Calculated properties

Crystal & Symmetry & Case & Functional & Remark & Result & experimental value \\
\hline
tetragonal Cu9PdNi2Mn4 & P4/mmm & - & r²SCAN & - & bulk modulus 147 GPa & - \\
orthorhombic ZrMgLa2Se6 & Pnnm & non-spin-polarized & r²SCAN & - & volume 25.4 Å³ per atom & - \\
tetragonal GaMnSi & P4mm & - & r²SCAN & - & volume 14.0 Å³ per atom & - \\
YCu & I41/amd & - & r²SCAN & the magnetic order is undecided & magnetic moment 0.04 μB per atom & - \\
orthorhombic Sc2CuTeO6 & Pnma & - & r²SCAN+rVV10 & - & formation energy -2.43 eV per atom & - \\
monoclinic BiB2Se6 & P2_1/c & - & r²SCAN+rVV10 & - & density 5.71 g/cm³; energy above competing phases 13 meV/atom; cohesive energy 3.71 eV/atom & - \\
tetragonal AlGaTe2 & I-42d & - & r²SCANh & - & volume 32.4 Å³ per atom & - \\
cubic MnHf & Pm-3m & - & PBEsol+DMFT at 600 K with a fixed double counting, paramagnetic & - & paramagnet's gap by DMFT 0.0 eV; mass enhancement by DMFT 2.01; electronic heat capacity coefficient γ by DMFT, per formula unit 18.0 mJ/(mol K²); largest instantaneous local moment along one axis by DMFT 2.26 μB; paramagnet's largest lasting local moment along one axis by DMFT 1.16 μB & - \\
VN2O7 & P-1 & - & r²SCAN+U+rVV10 & - & formation energy -0.94 eV per atom & - \\
hexagonal MoLiAsS & P6_3mc & - & r²SCAN+rVV10 & - & magnetic moment 0.00 μB per atom & - \\
monoclinic Ta2AuCuSe5 & Pm & - & r²SCAN+rVV10 & - & volume 22.2 Å³ per atom & - \\
rhombohedral Co6ReTa6 & R-3m & - & r²SCAN & - & bulk modulus 220 GPa & - \\
monoclinic Li3AlF6 (lithium hexafluoroaluminate) & C2/m & - & r²SCAN0 & - & volume 9.3 Å³ per atom & - \\
orthorhombic Sn2AlIr3Ta3Li & Imm2 & (051) surface plane & r²SCAN & may be polar & surface energy 2.22 J/m² & - \\
cubic RuLuH6 & F-43m & - & a learned potential, on a structure that the potential relaxed and DFT didn't & - & volume by a learned potential, on a structure that it relaxed and DFT didn't 9.49 Å³ per atom; formation energy by a learned potential, on a structure that it relaxed and DFT didn't -0.129 eV per atom; energy above rivals by a learned potential, on a structure that it relaxed and DFT didn't 222 meV per atom & - \\
rhombohedral RuCa3NaO6 & R-3c & - & r²SCAN & - & density 4.15 g/cm³; energy above competing phases -27 meV/atom; cohesive energy 5.25 eV/atom & - \\
cubic Ta3N4 & I-43d & - & r²SCAN & - & density 14.45 g/cm³; energy above competing phases 484 meV/atom; cohesive energy 6.97 eV/atom; states at Fermi level 0.78 per eV per atom & - \\
pilsenite (Bi4Te3) & R-3m & - & r²SCAN+rVV10 & - & volume 34.8 Å³ per atom & volume = 34.22 Å³/atom (diffraction) \\
orthorhombic FeMn2Br6 & Pnnm & - & r²SCAN+rVV10 & - & magnetic moment 0.00 μB per atom & - \\
rhombohedral Fe6TaTi & R-3m & - & r²SCAN & - & density 8.90 g/cm³; energy above competing phases 88 meV/atom; cohesive energy 5.10 eV/atom; states at Fermi level 0.61 per eV per atom & - \\
orthorhombic Al3GaO6 & Pna2_1 & - & r²SCAN & - & volume 9.2 Å³ per atom & - \\
trigonal In2Si & P-3 & - & r²SCAN & - & magnetic moment 0.00 μB per atom & - \\
La3B2 & Cmmm & - & r²SCAN & - & density 5.84 g/cm³; cohesive energy 4.98 eV/atom; states at Fermi level 0.81 per eV per atom & - \\
Li2NiAlCrO5 & R3m & - & r²SCAN+U & - & bulk modulus 145 GPa & - \\
monoclinic In2AsN & P2_1 & - & r²SCAN+rVV10 & - & density 6.19 g/cm³; energy above competing phases 60 meV/atom; cohesive energy 3.48 eV/atom; states at Fermi level 0.01 per eV per atom & - \\
tetragonal MnGeO4 & P4_2/m & - & r²SCAN & - & gain of a spin spiral over the lowest collinear order 1.1 meV per magnetic atom; twist of the spin spiral 230 ° per nm; period of the spin spiral 16 Å; angle from collinear of the spiral's nearest spins that turn 66 ° & - \\
trigonal CoFe7Hf4 & P-3m1 & - & r²SCAN & - & magnetic moment 1.22 μB per atom & - \\
W2Al4Si & C2/m & - & r²SCAN & - & formation energy -0.20 eV per atom & - \\
tetragonal ZnLaPO & P4/nmm & - & r²SCAN & - & volume 18.1 Å³ per atom & - \\
TiO2-II & Pbcn & - & r²SCAN & - & volume 10.2 Å³ per atom & TiO2 (P42/mnm): volume = 10.39 Å³/atom (diffraction) \\
orthorhombic Mn2SiB2 & Cmmm & - & a learned potential, on a structure that the potential relaxed and DFT didn't & - & volume by a learned potential, on a structure that it relaxed and DFT didn't 8.62 Å³ per atom; formation energy by a learned potential, on a structure that it relaxed and DFT didn't -0.251 eV per atom; energy above rivals by a learned potential, on a structure that it relaxed and DFT didn't 103 meV per atom & - \\
orthorhombic AlInSrO4 & Pnma & - & r²SCAN & - & volume 11.7 Å³ per atom & - \\